First-principles data

- ditantalum pentoxide [Pmmn, #59], (100) biaxial strain, ε = -1.5%: HSE06@PBE theoretical energy gap 3.9 eV; vs measured: unstrained Ta2O5 (phase not stated): band gap 4.0 eV
- SnSi2O6 [C222, #21], at a pressure of 12 GPa: HSE06 theoretical energy gap 3.9 eV
- ordered PbSiS2Te0.5Se1.5, atomically thin sheet: HSE06 theoretical energy gap 1.2 eV
- Fe3Mn [P-6m2, #187]: PW91 theoretical energy gap 0.0 eV
- calcite-type zinc(II) carbonate, (0001) in-plane biaxial strain of +1.6%, no out-of-plane cell relaxation: PBEsol theoretical energy gap 3.6 eV
- Cd3S2Se [P3m1, #156], (10-10) biaxial strain, ε = -1%: PBE+D3(BJ) theoretical energy gap 1.0 eV
- MgZnSe2 [P4/mmm], +6.75% shear strain between [110] and [001]: MS2 theoretical energy gap 0.0 eV
- BaSrZr2O6 [Amm2]: LDA theoretical energy gap 3.2 eV
- TaTi3Si2Ge2 [Pmmm]: TPSS theoretical energy gap 0.0 eV
- Be3CaO8 [R-3, #148]: HSE06@PBE theoretical energy gap 4.5 eV
- CoNi6Cu [P4/mmm], +1.6% uniaxial strain along [001]: optB88-vdW theoretical energy gap 0.0 eV
- SnZrBa2O6 [P4/mmm, #123], (100) biaxial strain, ε = -1.5%: HSE06@PBE theoretical energy gap 4.3 eV; vs measured: unstrained BaZr0.5Sn0.5O3 (alloy, Pm-3m): band gap 4.2 eV (UV-vis diffuse reflectance at room temperature)
- NbBiPb2O6 [Amm2, #38]: HSE06@PBE theoretical energy gap 2.6 eV
- Al4As3PO16 [I-4, #82], +3% [001] uniaxial strain: LDA theoretical energy gap 4.2 eV
- C54 titanium disilicide [Fddd, #70], (001) in-plane biaxial strain of +3.6%, no out-of-plane cell relaxation: PBEsol theoretical energy gap 0.0 eV; vs measured: unstrained TiSi2 (Fddd): band gap 0 eV (a metal, no gap)
- Ga2CdPdNa [P4/nmm, #129], fixed SrPdCdGa2 cell: rSCAN theoretical energy gap 0.0 eV